Calculated properties

| Formula | Symmetry | Case | Theory | Remark | Result | experiment |
|---|---|---|---|---|---|---|
| lanthanum yttrium oxide | P3m1, trigonal | at 3 GPa | r2SCAN | doubtful | harmonic average of the effective mass of holes over crystal directions 1.206 m_0 | - |
| zinc-blende GaAs | F-43m | - | GLLB-SC | - | harmonic average of the effective mass of holes over crystal directions 0.097 m_0 | hole mass = 0.5 m_e (zinc blende) |
| HfAu2Zn | Fm-3m, cubic | - | LDA | - | volume per atom 17 Å^3/atom | - |
| alpha-Sn | Fd-3m | -1% biaxial strain in the (001) plane | r2SCAN | - | volume per atom 35 Å^3/atom | unstrained Sn (Fd-3m): volume = 34.19 Å³/atom (diffraction) |
| ordered In0.5Al0.5N | P3m1, trigonal | +0.8% biaxial strain in the (0001) plane | r2SCAN | - | volume per atom 13 Å^3/atom | - |
| HP3-silicon disulfide | - | -4.5% biaxial strain in the (001) plane | r2SCAN | - | theoretical Eg 3.3 eV | - |
| B2NP | P3m1, trigonal | +0.8% uniaxial strain along [1-100] | GW (G0W0@PBE) | - | theoretical minimum vertical band gap 1.793 eV | - |
| Hf2InC | P63/mmc | on the lattice of Ti2InC | PBEsol | - | ab-plane electron-phonon resistivity at 300 K 7.290 μΩ cm; phonon-limited resistivity along the c axis at 300 K 31.13 μΩ cm; electron-phonon coupling strength λ 0.149; electron mean free path at 300 K 17.82 nm | unstrained Hf2InC (211 MAX phase, P63/mmc): resistivity = 55 μΩ cm (300 K) |
| Au2CuIn | P-6m2, hexagonal | - | PET-OMAD-S (machine-learned potential) | - | B0 119 GPa | - |
| SrAlGeH | P3m1, trigonal | - | PBEsol | - | VRH shear modulus G 42.28 GPa; Young's modulus E in the Hill approximation 100.0 GPa; c11 144.6 GPa; c12 38.26 GPa; c13 23.00 GPa; c33 60.91 GPa | - |
| zinc-blende ZnO | - | -2% biaxial strain in the (001) plane | WC | - | harmonic average of the effective mass of holes over crystal directions 0.326 m_0; E(ε) − E(0) 3.095 meV per atom; mean biaxial stress (tension positive) -2.126 GPa | unstrained ZnO (P63mc): hole mass = 0.59 m_e (overall value) |
| hcp osmium | - | at 3 GPa | PBEsol | - | resistivity ρ at 300 K 7 μΩ cm | Os (P63/mmc) at ambient pressure: resistivity = 9.09 μΩ cm (273 K) |
| MgCuO2 | P-4m2, tetragonal | - | PBEsol | - | formation energy from the elements -1.5 eV per atom | - |
| macedonite (lead titanate) | - | at 15 GPa | GLLB-SC | doubtful | me* 0.82 m_0 | - |
| Ta3Ni | Pm-3m | on the lattice of Mo3Ni | PBEsol | - | average nearest-neighbor distance 2.707 Å; average nearest-neighbor distance at the 12-coordinate Ta site 2.707 Å | - |
| RhAl3 | P-6m2, hexagonal | - | vdW-DF2 | without LO-TO splitting | highest-frequency Γ mode without LO–TO splitting 311 cm⁻¹ | - |
| hexagonal diamond silicon | - | +1.5% biaxial strain in the (10-10) plane | r2SCAN | - | length of lattice vector c 6.431 Å; crystal density 2.265 g cm⁻³; average nearest-neighbor distance 2.356 Å; shortest Si nearest-neighbour distance 2.356 Å; longest Si–X distance (X = first-shell neighbor) 2.398 Å; εzz (z normal to the (10-10) plane) -0.630 % | unstrained Si (Fd-3m): density = 2.329 g/cm³ (293 K); unstrained Si (δ-Si, α-La type, P63/mmc): a = 3.8, c = 6.28 Å (decompressed from β-Si) |
| vacancy-ordered double perovskite cesium hexachlorotitanate | - | - | PBE | - | volume per atom 33 Å^3/atom | volume = 29.64 Å³/atom (diffraction) |
| w-boron nitride | - | at 6 GPa | PBE0 | - | theoretical minimum vertical band gap 10.78 eV | BN (hexagonal (layered), P63/mmc): smallest direct gap = 6.42 eV (film, 300 K, photocurrent excitation spectroscopy) |
| L12 YPt3 | - | - | rev-vdW-DF2 | without LO-TO splitting | highest-frequency Γ mode without LO–TO splitting 197 cm⁻¹ | - |
| PdB | Pnma, orthorhombic | - | PBEsol | - | density of states within about 0.2 eV of the Fermi energy 0.384 states/eV per atom | - |
| ordered Zr0.5Ti0.5N | R-3m, rhombohedral | - | PET-MAD-S 1.6 (machine-learned potential) | - | volume per atom 11 Å^3/atom | - |
| ordered Sn0.5Ge0.5O2 | Cmmm, orthorhombic | - | PBEsol | - | volume per atom 11 Å^3/atom | - |
| wurtzite gallium nitride | - | +1.5% biaxial strain in the (0001) plane | PBEsol | doubtful | εzz (z normal to the (0001) plane) -0.755 % | - |